Computed values

At the DFT-r2SCAN level, Ge2 Mo1 Si4 Ti2 (space group C222, #21) shows a longest center-to-vertex distance in the Ge coordination polyhedron of 2.763 Å.
According to vdW-DF-cx, C24H16F4I2N2 (space group P-1, #2) (+2.4% uniaxial strain along [010]) (remark: doubtful) has a me* of 6.55 m0.
At the PET-OMAD-S (machine-learned potential) level, pyrochlore Lu2Pt2O7 (-2.4% biaxial strain in the (111) plane) shows an average volume per atom of 11.2 Å³ per atom.
At the DFT-PBEsol level, Lu1 S4 Te2 Y3 (space group P-1, #2) (P-1 order with 36% unlike pairs) shows a formation enthalpy of -1.87 eV per atom.
According to revTPSS, TaWCN (space group P3m1) has a density of states within about 0.2 eV of the Fermi energy of 0.383 states/eV per atom.
At the DFT-r2SCAN level, Cd5Se4Te (space group I4/mmm) (remark: doubtful) shows an index of refraction at 193 nm of 1.315.
At the DFT-r2SCAN level, Cl8 F4 K3 Na1 (space group I4/mmm, #139) shows an average volume per atom of 23.1 Å³ per atom.
At the DFT-PBEsol level, Ba1 La1 O6 Ti2 (space group P4/mmm, #123) (at 5 GPa) shows a density of states within about 0.2 eV of the Fermi energy of 0.251 states/eV per atom.
According to DFT-PBEsol, RbAlP (space group C2/m) (+1.6% uniaxial strain along [010]) has an average volume per atom of 25.4 Å³ per atom.
According to PET-MAD-S 1.6 (machine-learned potential), As3 Ga2 In4 N3 (space group P-4m2, #115) has a Voigt–Reuss–Hill shear modulus of 38.23 GPa, a polycrystalline Young's modulus (Hill) of 100.6 GPa, an elastic modulus C11 of 150.8 GPa, an elastic modulus C12 of 50.85 GPa, an elastic modulus C13 of 72.19 GPa and an elastic modulus C33 of 126.8 GPa.
At the DFT-HSE06 level, I4 In3 Rb1 (space group Cmmm, #65) shows a formation enthalpy of -0.84 eV per atom.
At the DFT-r2SCAN level, YFeIn (space group C2/m) (at 4 GPa) shows a density of states within about 0.2 eV of the Fermi energy of 0.675 states/eV per atom, a spin polarization near the Fermi level of -13.80 % and a largest single-site spin moment (m_max) of 1.545 Bohr magnetons.
At the PET-OMat-S (machine-learned potential) level, Ni2 Pd1 (space group P-3m1, #164) shows an average volume per atom of 12.5 Å³ per atom.
According to DFT-HSE06, ordered MnSn0.5Ge0.5 (space group I4mm, #107) has an average volume per atom of 14.7 Å³ per atom.
According to DFT-PBEsol, Be2 S4 Te1 Zn3 (space group R3m, #160) (remark: without LO-TO splitting) has a highest-frequency Γ mode without LO–TO splitting of 621 cm-1.
According to DFT-r2SCAN, Ge2 Np1 Rh2 (space group I4/mmm, #139) (+1.5% uniaxial strain along [001]) has a net magnetization of 0.88 μB per atom.
According to PET-OMat-S (machine-learned potential), Co4 Cr3 Fe1 (space group Fmm2, #42) has an average volume per atom of 10.6 Å³ per atom.
In the lab, CsPbBr3 (Pm-3m) shows a volume of 40.45 Å³/atom (diffraction). At the PET-MAD-S 1.6 (machine-learned potential) level, cubic CsPbBr3 (space group Pm-3m) shows an average volume per atom of 41.9 Å³ per atom.
According to HSE12, Al4 Ba1 Ca1 O8 (space group Pm, #6) (-1.5% biaxial strain in the (100) plane) has a calculated minimum direct band gap of 6.742 eV and a median photon energy of the optical transitions of 14.58 eV.
At the rVV10 level, C4H6N2Se3 (space group P21/c, #14) shows a calculated minimum direct band gap of 2.114 eV.
At the HSE06+D3(BJ) level, mercurous iodide (space group P63mc, #186) (at 0.5 GPa) (remark: doubtful: it includes the strain energy of another functional's geometry) shows a relative enthalpy ΔH vs. the I4/mmm polymorph of 373.7 meV atom⁻¹.
In the lab, SnO2 (P42/mnm) shows a shear modulus of 101.8 GPa (single crystal, average of measured elastic constants) and a Young's modulus of 230 GPa (typical, dense ceramic). At the Hartree-Fock level, tin dioxide (space group I-42d, #122) shows a Voigt–Reuss–Hill shear modulus of 11.79 GPa, a polycrystalline Young's modulus (Hill) of 28.50 GPa, an elastic modulus C11 of 43.11 GPa, an elastic modulus C12 of -8.61 GPa and an elastic modulus C13 of 11.72 GPa.
At the PET-OMAD-S (machine-learned potential) level, Ag4 La5 Si1 (space group P4/mmm, #123) shows a Voigt–Reuss–Hill shear modulus of 13.86 GPa, a polycrystalline Young's modulus (Hill) of 38.48 GPa, an elastic modulus C11 of 72.92 GPa, an elastic modulus C12 of 60.95 GPa, an elastic modulus C13 of 49.60 GPa and an elastic modulus C33 of 60.86 GPa.
According to DFT-PBEsol, Li2 Mg1 Sn1 (space group F-43m, #216) has a ν (Hill average) of 0.216, a longitudinal wave velocity of the polycrystalline aggregate of 4.662 km/s, a S-wave velocity of the polycrystalline material of 2.805 km/s and a Debye temperature from elastic wave velocities of 345.4 K.